Calculated properties

Tm$_{5}$Hg$_{2}$Te$_{2}$ (thulium mercury telluride) (space group Cmce, #64) / r²SCAN+rVV10 / volume: 26.2 Å^3/atom
CuFeO3 (space group R-3), (0001) surface / r²SCAN+U / surface energy σ: 1.13 J m-2
Zn5Se4S (space group P3m1), (10-11) surface / r²SCAN+rVV10 / surface energy σ: 0.62 J m-2
TlSe-type TlS(110) surface / r²SCAN+rVV10 (remark: may be polar) / surface energy σ: 0.69 J m-2
L12 Al$_{3}$Y(111) surface / DFT-r2SCAN / surface energy σ: 1.28 J m-2
BaCoO$_{2}$ (barium cobalt oxide) (space group P3$_{1}$21, #152) / r²SCAN+U / magnetic moment per atom: 0.00 μ_B/atom
SrZnO$_{2}$ (strontium zinc oxide) (space group Pnma, #62), (101) face / r²SCAN+rVV10 / IP: 4.28 eV
Tc$_{12}$Fe$_{17}$ intermetallic (space group I$\bar{4}$3m, #217) / DFT-r2SCAN / volume: 13.4 Å^3/atom
BiCuP2Se6 (space group P-31c) / DFT-HSE06 / computed minimum direct energy gap: 1.75 eV [experiment: band gap = 1.2 eV (powder, 295 K, diffuse reflectance)]
chalcopyrite AlCuS$_{2}$ / AMSET without the carriers' screening of phonons (r²SCAN's bands fitted to HSE06's, with spin-orbit coupling) / hole mobility at 600 K (AMSET): 9 cm2/V·s / maximum p-type power factor at 600 K from AMSET: 16.6 μW/(cm K²) / Seebeck coefficient calculated with AMSET at 600 K and a hole concentration of 10¹⁹ cm⁻³: 495 μV/K / maximum p-type thermoelectric figure of merit at 600 K (assumed κ$_{L}$): 0.56 / μ$_{h}$ (AMSET, 600 K, second-best axis): 8 cm2/V·s / inverse hole lifetime due to polar phonons in the impurity-free crystal at 600 K: 129.5 per ps
Y$_{4}$Ga$_{2}$O (yttrium gallium oxide) (space group Cmce, #64) / DFT-r2SCAN / shear modulus of elasticity: 46 GPa / E: 116 GPa
Al$_{2}$GeS (space group Pna2$_{1}$, #33) / DFT-r2SCAN / computed band gap E$_{g}$: 1.88 eV
Na$_{2}$SiSe$_{3}$ (space group Cmc2$_{1}$, #36) / AMSET without the carriers' screening of phonons (r²SCAN's bands fitted to HSE06's, with spin-orbit coupling) / relative contribution of polar optical phonons to electron scattering in the pure crystal at 600 K: 97 % / n-type power factor anisotropy at 600 K (AMSET, best-axis peak over worst-axis value at the same doping): 3.2 / AMSET-calculated best-axis power factor (PF) at 600 K, maximized over electron concentration: 5.4 μW/(cm K²) / electrical conductivity at an electron concentration of 10¹⁹ cm⁻³ and 600 K (AMSET): 10 S/cm / electron mobility at n = 10¹⁹ cm⁻³ and 600 K (AMSET): 7 cm2/V·s
Mg2In7 (space group C2/m), (203) surface / DFT-r2SCAN / surface energy σ: 0.47 J m-2
LiSb$_{2}$Te$_{4}$ (space group R$\bar{3}$m, #166) / r²SCAN+rVV10 / shear modulus of elasticity: 16 GPa / E: 42 GPa
Bi$_{3}$SbTe$_{6}$ (space group R$\bar{3}$m, #166) / HSE06+D3 / volume: 31.8 Å^3/atom